DFT results

Calculations on Ga2Rh3Ti3 (space group R3m) with r²SCAN (remark: metallic, and in good metals electrons carry most of the heat) yield a K/μ of 2.03, a longitudinal elastic wave velocity (v_l) of 5.99 km s⁻¹, a transverse sound velocity of 3.27 km s⁻¹, a Debye velocity of 3.64 km s⁻¹, a characteristic Debye temperature Θ of 445 K and a theoretical minimum κ_L of 1.2 W/m-K.
Calculations on Mg14MnVO16 (space group P4/mmm) with r²SCAN+U yield a K/μ of 1.32, a longitudinal elastic wave velocity (v_l) of 9.36 km s⁻¹, a transverse sound velocity of 5.75 km s⁻¹, a Debye velocity of 6.34 km s⁻¹, a characteristic Debye temperature Θ of 892 K and a theoretical minimum κ_L of 2.6 W/m-K.
With r²SCAN+rVV10, we obtain for BaO2Rb2 (space group P21/c) a K/μ of 2.57, a longitudinal elastic wave velocity (v_l) of 2.93 km s⁻¹, a transverse sound velocity of 1.48 km s⁻¹, a Debye velocity of 1.66 km s⁻¹, a characteristic Debye temperature Θ of 169 K and a theoretical minimum κ_L of 0.38 W/m-K.
Calculations on cesium tin(IV) iodide double perovskite with r²SCAN+rVV10 yield a K/μ of 1.90, a longitudinal elastic wave velocity (v_l) of 2.22 km s⁻¹, a transverse sound velocity of 1.23 km s⁻¹, a Debye velocity of 1.37 km s⁻¹, a characteristic Debye temperature Θ of 116 K and a theoretical minimum κ_L of 0.21 W/m-K. In the lab, it shows a mean speed of sound of 1.158 km/s.
With r²SCAN, we obtain for AgBa2O6Te (space group I4/m) a K/μ of 2.76, a longitudinal elastic wave velocity (v_l) of 4.84 km s⁻¹, a transverse sound velocity of 2.39 km s⁻¹, a Debye velocity of 2.69 km s⁻¹, a characteristic Debye temperature Θ of 326 K and a theoretical minimum κ_L of 0.89 W/m-K.
Calculations on C6H6N2S (space group P21/c) with r²SCAN+rVV10 yield a K/μ of 2.93, a longitudinal elastic wave velocity (v_l) of 3.53 km s⁻¹, a transverse sound velocity of 1.71 km s⁻¹, a Debye velocity of 1.92 km s⁻¹, a characteristic Debye temperature Θ of 263 K and a theoretical minimum κ_L of 0.82 W/m-K.
With r²SCAN+U, we obtain for CaF6V (space group P-1) a K/μ of 0.57, a longitudinal elastic wave velocity (v_l) of 3.13 km s⁻¹, a transverse sound velocity of 2.27 km s⁻¹, a Debye velocity of 2.45 km s⁻¹, a characteristic Debye temperature Θ of 295 K and a theoretical minimum κ_L of 0.70 W/m-K.
Calculations on BaSr2Ca (space group Pmm2) with r²SCAN (remark: metallic, and in good metals electrons carry most of the heat) yield a K/μ of 2.27, a longitudinal elastic wave velocity (v_l) of 2.64 km s⁻¹, a transverse sound velocity of 1.39 km s⁻¹, a Debye velocity of 1.56 km s⁻¹, a characteristic Debye temperature Θ of 122 K and a theoretical minimum κ_L of 0.21 W/m-K.
With r²SCAN, we obtain for strontium stannate (space group Cmcm) a K/μ of 1.79, a longitudinal elastic wave velocity (v_l) of 6.25 km s⁻¹, a transverse sound velocity of 3.53 km s⁻¹, a Debye velocity of 3.93 km s⁻¹, a characteristic Debye temperature Θ of 494 K and a theoretical minimum κ_L of 1.3 W/m-K.
With r²SCAN, we obtain for MnAlSi (space group P4/nmm) a K/μ of 1.65, a longitudinal elastic wave velocity (v_l) of 7.46 km s⁻¹, a transverse sound velocity of 4.32 km s⁻¹, a Debye velocity of 4.80 km s⁻¹, a characteristic Debye temperature Θ of 593 K and a theoretical minimum κ_L of 1.5 W/m-K.
With r²SCAN, we obtain for Mg5PdZn4 (space group P4/mmm) (remark: metallic, and in good metals electrons carry most of the heat) a K/μ of 2.31, a longitudinal elastic wave velocity (v_l) of 4.60 km s⁻¹, a transverse sound velocity of 2.41 km s⁻¹, a Debye velocity of 2.69 km s⁻¹, a characteristic Debye temperature Θ of 312 K and a theoretical minimum κ_L of 0.79 W/m-K.
Calculations on Sc2Ti2CSb2 (space group I4/mmm) with r²SCAN (remark: metallic, and in good metals electrons carry most of the heat) yield a K/μ of 1.75, a longitudinal elastic wave velocity (v_l) of 5.44 km s⁻¹, a transverse sound velocity of 3.10 km s⁻¹, a Debye velocity of 3.45 km s⁻¹, a characteristic Debye temperature Θ of 387 K and a theoretical minimum κ_L of 0.92 W/m-K.
With r²SCAN+rVV10, we obtain for Ir3La8PtTe4 (space group R-3m) (remark: metallic, and in good metals electrons carry most of the heat) a K/μ of 2.40, a longitudinal elastic wave velocity (v_l) of 3.58 km s⁻¹, a transverse sound velocity of 1.86 km s⁻¹, a Debye velocity of 2.08 km s⁻¹, a characteristic Debye temperature Θ of 199 K and a theoretical minimum κ_L of 0.42 W/m-K.
Calculations on BNi8P2 (space group C2/m) with r²SCAN (remark: metallic, and in good metals electrons carry most of the heat) yield a K/μ of 4.29, a longitudinal elastic wave velocity (v_l) of 6.00 km s⁻¹, a transverse sound velocity of 2.53 km s⁻¹, a Debye velocity of 2.86 km s⁻¹, a characteristic Debye temperature Θ of 394 K and a theoretical minimum κ_L of 1.3 W/m-K.
With r²SCAN, we obtain for AsBa2Pd8 (space group Amm2) (remark: metallic, and in good metals electrons carry most of the heat) a K/μ of 2.93, a longitudinal elastic wave velocity (v_l) of 4.03 km s⁻¹, a transverse sound velocity of 1.95 km s⁻¹, a Debye velocity of 2.19 km s⁻¹, a characteristic Debye temperature Θ of 241 K and a theoretical minimum κ_L of 0.60 W/m-K.
Calculations on Hf2Rh4Si4Zr (space group Immm) with r²SCAN (remark: metallic, and in good metals electrons carry most of the heat) yield a K/μ of 2.06, a longitudinal elastic wave velocity (v_l) of 5.94 km s⁻¹, a transverse sound velocity of 3.23 km s⁻¹, a Debye velocity of 3.60 km s⁻¹, a characteristic Debye temperature Θ of 430 K and a theoretical minimum κ_L of 1.1 W/m-K.
Calculations on Pd2ZrSi (space group Cmcm) with r²SCAN (remark: metallic, and in good metals electrons carry most of the heat) yield a K/μ of 2.50, a longitudinal elastic wave velocity (v_l) of 5.65 km s⁻¹, a transverse sound velocity of 2.89 km s⁻¹, a Debye velocity of 3.23 km s⁻¹, a characteristic Debye temperature Θ of 382 K and a theoretical minimum κ_L of 1.0 W/m-K.
With r²SCAN+rVV10, we obtain for C5H11CoNO7S (space group P21) a K/μ of 2.42, a longitudinal elastic wave velocity (v_l) of 4.53 km s⁻¹, a transverse sound velocity of 2.34 km s⁻¹, a Debye velocity of 2.62 km s⁻¹, a characteristic Debye temperature Θ of 376 K and a theoretical minimum κ_L of 1.2 W/m-K.
With r²SCAN, we obtain for BiNNiSr2 (space group P4/mmm) (remark: metallic, and in good metals electrons carry most of the heat) a K/μ of 1.66, a longitudinal elastic wave velocity (v_l) of 4.20 km s⁻¹, a transverse sound velocity of 2.43 km s⁻¹, a Debye velocity of 2.69 km s⁻¹, a characteristic Debye temperature Θ of 280 K and a theoretical minimum κ_L of 0.61 W/m-K.
With r²SCAN, we obtain for CaIr (space group P63/mmc) (remark: metallic, and in good metals electrons carry most of the heat) a K/μ of 2.22, a longitudinal elastic wave velocity (v_l) of 4.13 km s⁻¹, a transverse sound velocity of 2.19 km s⁻¹, a Debye velocity of 2.45 km s⁻¹, a characteristic Debye temperature Θ of 252 K and a theoretical minimum κ_L of 0.57 W/m-K.
With r²SCAN, we obtain for Cd2Hg (space group I4/mmm) (remark: metallic, and in good metals electrons carry most of the heat) a K/μ of 3.86, a longitudinal elastic wave velocity (v_l) of 2.52 km s⁻¹, a transverse sound velocity of 1.11 km s⁻¹, a Debye velocity of 1.25 km s⁻¹, a characteristic Debye temperature Θ of 131 K and a theoretical minimum κ_L of 0.33 W/m-K.
With r²SCAN+rVV10, we obtain for CsPrS2 (space group P63/mmc) a K/μ of 1.76, a longitudinal elastic wave velocity (v_l) of 4.11 km s⁻¹, a transverse sound velocity of 2.33 km s⁻¹, a Debye velocity of 2.60 km s⁻¹, a characteristic Debye temperature Θ of 245 K and a theoretical minimum κ_L of 0.49 W/m-K.
With r²SCAN, we obtain for Sc6Pd5Ag (space group Immm) (remark: metallic, and in good metals electrons carry most of the heat) a K/μ of 3.11, a longitudinal elastic wave velocity (v_l) of 4.88 km s⁻¹, a transverse sound velocity of 2.32 km s⁻¹, a Debye velocity of 2.61 km s⁻¹, a characteristic Debye temperature Θ of 295 K and a theoretical minimum κ_L of 0.77 W/m-K.
Calculations on Fe5Si4W (space group P4/mmm) with r²SCAN (remark: metallic, and in good metals electrons carry most of the heat) yield a K/μ of 1.61, a longitudinal elastic wave velocity (v_l) of 7.06 km s⁻¹, a transverse sound velocity of 4.12 km s⁻¹, a Debye velocity of 4.57 km s⁻¹, a characteristic Debye temperature Θ of 616 K and a theoretical minimum κ_L of 1.7 W/m-K.
With r²SCAN, we obtain for MgCoP (space group P4/nmm) (remark: metallic, and in good metals electrons carry most of the heat) a K/μ of 1.57, a longitudinal elastic wave velocity (v_l) of 6.86 km s⁻¹, a transverse sound velocity of 4.03 km s⁻¹, a Debye velocity of 4.46 km s⁻¹, a characteristic Debye temperature Θ of 554 K and a theoretical minimum κ_L of 1.4 W/m-K.
Calculations on MnIn12 (space group Im-3) with r²SCAN (remark: metallic, and in good metals electrons carry most of the heat) yield a K/μ of 3.69, a longitudinal elastic wave velocity (v_l) of 2.83 km s⁻¹, a transverse sound velocity of 1.26 km s⁻¹, a Debye velocity of 1.43 km s⁻¹, a characteristic Debye temperature Θ of 145 K and a theoretical minimum κ_L of 0.35 W/m-K.
Calculations on Au2MgScZn2 (space group P-3m1) with r²SCAN (remark: metallic, and in good metals electrons carry most of the heat) yield a K/μ of 2.58, a longitudinal elastic wave velocity (v_l) of 3.93 km s⁻¹, a transverse sound velocity of 1.99 km s⁻¹, a Debye velocity of 2.23 km s⁻¹, a characteristic Debye temperature Θ of 255 K and a theoretical minimum κ_L of 0.65 W/m-K.
Calculations on La2PPd2Sn (space group P-6m2) with r²SCAN (remark: metallic, and in good metals electrons carry most of the heat) yield a K/μ of 2.83, a longitudinal elastic wave velocity (v_l) of 4.16 km s⁻¹, a transverse sound velocity of 2.04 km s⁻¹, a Debye velocity of 2.29 km s⁻¹, a characteristic Debye temperature Θ of 237 K and a theoretical minimum κ_L of 0.55 W/m-K.
With r²SCAN, we obtain for HO5PrS (space group P21/c) a K/μ of 2.42, a longitudinal elastic wave velocity (v_l) of 5.44 km s⁻¹, a transverse sound velocity of 2.81 km s⁻¹, a Debye velocity of 3.15 km s⁻¹, a characteristic Debye temperature Θ of 412 K and a theoretical minimum κ_L of 1.2 W/m-K.
Calculations on CaFeOS (space group P63mc) with r²SCAN yield a K/μ of 2.40, a longitudinal elastic wave velocity (v_l) of 5.85 km s⁻¹, a transverse sound velocity of 3.03 km s⁻¹, a Debye velocity of 3.39 km s⁻¹, a characteristic Debye temperature Θ of 392 K and a theoretical minimum κ_L of 1.0 W/m-K.
With r²SCAN, we obtain for GeNbPd (space group Pnma) (remark: metallic, and in good metals electrons carry most of the heat) a K/μ of 2.86, a longitudinal elastic wave velocity (v_l) of 5.39 km s⁻¹, a transverse sound velocity of 2.63 km s⁻¹, a Debye velocity of 2.96 km s⁻¹, a characteristic Debye temperature Θ of 351 K and a theoretical minimum κ_L of 0.94 W/m-K.
Calculations on CaP2SrZn (space group Cmc21) with r²SCAN yield a K/μ of 1.53, a longitudinal elastic wave velocity (v_l) of 4.97 km s⁻¹, a transverse sound velocity of 2.94 km s⁻¹, a Debye velocity of 3.25 km s⁻¹, a characteristic Debye temperature Θ of 333 K and a theoretical minimum κ_L of 0.71 W/m-K.